- κ-aluminium oxide, -2.4% isotropic strain within the (010) plane: r2SCAN cell volume per atom 8.7 Å3/atom; vs lab value: unstrained Al2O3 (Pna21): volume = 9.03 Å³/atom (diffraction)
- rhombohedral AgFeC$_2$O$_6$ (space group No. 148), -3% uniaxial deformation along [0001]: PET-OMat-S (machine-learned potential) (remark: not the ground state; without LO-TO splitting) maximum zone-center phonon frequency (no LO-TO splitting) 1355 cm⁻¹
- gamma-YDS (space group No. 14): PBEsol computed bandgap energy 4.98 eV
- cubic CdRh$_2$O$_4$ (space group No. 227): PBEsol (remark: doubtful) ε$_∞$ (isotropic average) 9.803, long-wavelength index of refraction (isotropic average) 3.131
- ordered W$_{0.5}$Mo$_{0.5}$O$_3$, free-standing 2D crystal, under an in-plane biaxial strain of -2%: PBE (remark: doubtful) vacuum work function 8.55 eV
- cubic mercury(II) sulfate (HgSO$_4$) (space group No. 216): SevenNet-0 (machine-learned potential) formation energy -0.91 eV per atom; vs lab value: HgSO4 (orthorhombic, Pmn21): formation enthalpy = -704 kJ/mol
- orthorhombic niobium subcarbide (Nb$_2$C) (space group No. 62), +1.6% uniaxial deformation along [010]: MACE-MPA-0 (machine-learned potential) E$_{strained}$ − E$_{unstrained}$ 2.558 meV/atom, uniaxial stress (tension positive) 3.643 GPa
- orthorhombic InBAsP (space group No. 31): HSE06@PBE computed bandgap energy 0.82 eV
- orthorhombic NbWMoSi$_6$ (space group No. 42), +1.2% isotropic strain within the (001) plane: PBE average DOS within approximately ±0.2 eV of the Fermi level 0.300 states/eV per atom, E$_{strained}$ − E$_{unstrained}$ 6.005 meV/atom, average of the two in-plane principal stresses (tension taken as positive) 5.740 GPa
- monoclinic ordered W$_{0.5}$Mo$_{0.5}$Te$_2$ (space group No. 8), at p = 3 GPa: HSE06@PBE computed bandgap energy 0.85 eV
- tetragonal FeCo$_3$PtNi$_3$ (space group No. 99): PBE formation energy -0.05 eV per atom
- monoclinic ordered Sn$_{0.3}$Ge$_{0.7}$ (space group No. 8): PET-MAD-S 1.6 (machine-learned potential) cell volume per atom 26.5 Å3/atom
- MoSe2, sheet: PBE VBM depth below vacuum 5.33 eV
- zincblende gallium(III) arsenide: HSE06 computed lowest direct band-gap energy E$_{dir}$ 1.364 eV; vs lab value: band gap = 1.5 eV (0 K)
- AsF5 (space group I4/m): PBE+D3(BJ) Voigt–Reuss–Hill shear modulus 10.22 GPa, modulus of elasticity (Hill average) 25.30 GPa, elastic modulus C$_{11}$ 8.50 GPa, elastic modulus C$_{12}$ 6.20 GPa, elastic modulus C$_{13}$ 4.07 GPa
- cubic ReNi$_2$Si (space group No. 225), constrained to the MnNi$_2$Si lattice: optB86b-vdW average DOS within approximately ±0.2 eV of the Fermi level 1.155 states/eV per atom, average Fermi velocity 2.607 10⁵ m/s